DFT results

When the (100) ZrO2 surface [No. 137] (7.2 Å slab) is calculated with PBE0@PBE, the computed E_gap is 6.16 eV. Experiment gives bulk ZrO2 (tetragonal, P42/nmc) a band gap of 5.8 eV.

We ran DFT (PBE) on the (100) Fe2CoNi3 surface [No. 5] (6.1 Å slab) and found that its total magnetic moment per atom is 1.56 μ_B/atom.

We ran revTPSS on Cd2HgS3 [P3m1] and found that its computed maximum gap around the Fermi energy is 0.501 eV and its computed gap between the highest occupied and lowest unoccupied levels is 0.501 eV.

When a freestanding sheet of BiSbSe3 [No. 160] (1-layer) is calculated with PBE+D3(BJ) (remark: doubtful), the E_vac − E_VBM is 5.66 eV.

When a neutral S-on-Se antisite in Hf2S3Se [P3m1] (24-atom cell) is calculated with PBE+D3(BJ), the average displacement of first-nearest-neighbor atoms away from the defect site is -0.022 Å and the largest displacement of a host atom is 0.023 Å.

We ran DFT (PBE) on the (10-10) wurtzite CdSe surface [No. 186] (11.4 Å slab) and found that its E_vac − E_VBM is 5.71 eV. As measured, CdSe (P63mc) has an ionisation energy of 6.6 eV (photoemission threshold).

When a freestanding sheet of romarchite (SnO) (3 monolayers) is calculated with DFT-LDA, the E_vac − E_VBM is 4.54 eV. As measured, SnO (P4/nmm) has an ionisation energy of 4.65 eV (film, p-type, measured in air, photoelectron spectroscopy in air).

We ran vdW-DF2 on the (100) BaZnPF surface [No. 129] (6.3 Å slab) and found that its E_surf is 0.76 J m⁻².

We ran DFT (PBE) on PrRu3C2 [No. 191] and found that its computed E_gap is 0.00 eV.

When the (001) PtPdSe2S2 surface [No. 14] (8.4 Å slab) is calculated with DFT-LDA (remark: doubtful: the gap is so narrow that the bands may be crossed or inverted), the computed E_g^dir is 0.368 eV.

When the (100) SrPdZnSi2 surface [No. 119] (4.3 Å slab) is calculated with DFT-LDA, the N(E) within ~0.2 eV of E_F is 0.448 states/eV per atom.

We ran DFT (PBE) on PtTe2 [P-3m1] (remark: doubtful: it includes the strain energy of another functional's geometry) and found that its ΔE_f is -0.38 eV per atom. In the lab, it shows a formation enthalpy of -81 kJ/mol, or -0.28 eV/atom (powder, 298.15 K, calorimetry).

We ran PBEsol+D3(BJ) on the (110) SrCaPBr surface [No. 123] (6.1 Å slab) and found that its conduction band minimum below the vacuum level is 2.67 eV.

We ran DFT (PBE) on Ba4In2S5Te2 [No. 127] and found that its unit-cell parameter a is 8.482 Å, its lattice constant c is 11.16 Å, its density is 4.940 g/cm3, its mean nearest-neighbor separation is 2.772 Å and its minimum interatomic distance is 2.472 Å. As measured, Ba4In2S5Te2 (P4/mbm) has a = 8.367, c = 11.04 Å (X-ray diffraction at room temperature).

When a tungsten dopant on a molybdenum site (site 2 of 2) in Mo3CrN4 [No. 187] (on 1 of 12 sublattice sites) is calculated with DFT (PBE) (remark: doubtful), the N(E) within ~0.4 eV of E_F is 0.551 states/eV per atom.

We ran r2SCAN meta-GGA on the (100) Cu2As surface [No. 129] (5.6 Å slab) and found that its N(E) within ~0.2 eV of E_F is 0.571 states/eV per atom.